Calculated properties

formula  space group  case  theory  remark  result  measured
orthorhombic Ti3H2  Immm, No. 71  -  r2SCAN  -  ΔHf -0.3 eV per atom  -
orthorhombic LaGeBi  Cmcm, No. 63  (130) surface plane  r2SCAN  -  adsorption energy of the undissociated H2 molecule with the r²SCAN meta-GGA -0.22 eV  -
Be2Ge2AsP3  C2  (11-1) surface  r2SCAN  -  surface energy σ 1.1 J m⁻²  -
tetragonal Ni9Mn2Nb  P4/mmm, No. 123  -  r2SCAN  -  shear modulus of elasticity 100 GPa; Young's modulus 257 GPa  -
cubic GaCoFe2  F-43m, No. 216  (110) surface plane  r2SCAN  -  surface energy σ 1.9 J m⁻²  -
trigonal FeLaTeO6  P-31c, No. 163  (10-12) surface plane  r2SCAN+U  -  energy change upon NH3 adsorption on a metal or metalloid ion -1.24 eV  -
tetragonal Zn4Rh2Pr  I4/mmm, No. 139  -  r2SCAN  -  atomic volume 16 Å^3/atom  -
Nb3Be2B2  Immm  -  r2SCAN  -  ΔHf -0.6 eV per atom  -
hexagonal Ag2Pt3Ba  P6/mmm, No. 191  -  r2SCAN  -  magnetic moment per atom 0.0 μB per atom  -
trigonal TiScO  P3m1, No. 156  -  r2SCAN  -  magnetic moment per atom 0.1 μB per atom  -
trigonal Pd2Ba9Na3  P-3m1, No. 164  -  r2SCAN  -  calculated density 3.33 g/cc; E_hull (compound itself excluded from the hull) 14 meV/atom; E_coh 2.33 eV per atom; D(EF) 0.82 per eV per atom  -
IrZnIn  Pmmm  -  r2SCAN  -  bulk modulus K 134 GPa  -
MnCu8  I4/mmm  -  r2SCAN  -  maximum local magnetic moment 3.91 μ_B; saturation magnetisation μ_0M_s 0.00 T; abs(P(EF)) 0.00 %; ferromagnetic stabilization energy relative to the lowest competing magnetic order -33 meV per magnetic atom  -
tetragonal URh2O6  P42/mnm, No. 136  -  the study of doping limits (r2SCAN, against HSE06's band edges)  -  n-type doping limit (E_CBM − EF) -0.034 eV; EF − EV at the p-type doping limit 0.00 eV  -
K4Zr5O12  P-3m1  -  r2SCAN+rVV10  -  calculated density 4.37 g/cc; E_hull (compound itself excluded from the hull) -26 meV/atom; E_coh 6.46 eV per atom  -
orthorhombic AgCuCa2  Amm2, No. 38  -  PBEsol  -  calculated density 4.28 g/cc; E_hull (compound itself excluded from the hull) 23 meV/atom; D(EF) 0.58 per eV per atom  -
orthorhombic PrAsTe  Pnma, No. 62  -  r2SCAN  -  atomic volume 28 Å^3/atom  volume = 26.90 Å³/atom (153 K, diffraction)
tetragonal Au3PdSr2Ba8O16  P-4m2, No. 115  -  r2SCAN  the magnetic order is undecided  maximum local magnetic moment 0.38 μ_B; saturation magnetisation μ_0M_s 0.02 T; ferromagnetic stabilization energy relative to the lowest competing magnetic order -2 meV per magnetic atom  -
triclinic Ni5Se4O12Br2  P-1, No. 2  -  r2SCAN+U  -  shear modulus of elasticity 30 GPa; Young's modulus 78 GPa  -
B19 RhMo  Pmma, No. 51  (111) surface plane  r2SCAN  -  workfunction 4.7 eV  -
ScPS4  P-1  -  evGW0  -  computed electronic band gap 3.6 eV  -
tetragonal Dy5BS4  I4/m, No. 87  (001) surface plane  RPBE  on (001), next to B and Dy, at a higher saddle than the lowest, with the bond at 1.23 Å  RPBE transition-state energy for N2 dissociation 0.476 eV  -
β-GaS  P63/mmc  -  HSE06+D3  -  computed min. direct gap 2.76 eV; computed band gap with SOC 2.18 eV; calculated density 4.05 g/cc; E_hull (compound itself excluded from the hull) -86 meV/atom  smallest direct gap = 2.92 eV (modulated reflectance at room temperature), band gap = 2.5 eV, density = 3.75 g/cm³ (hexagonal)
cubic ZnMg3S4  P-43m, No. 215  -  r2SCAN  -  clamped-ion permittivity ε∞ computed with the r2SCAN functional 4.13  -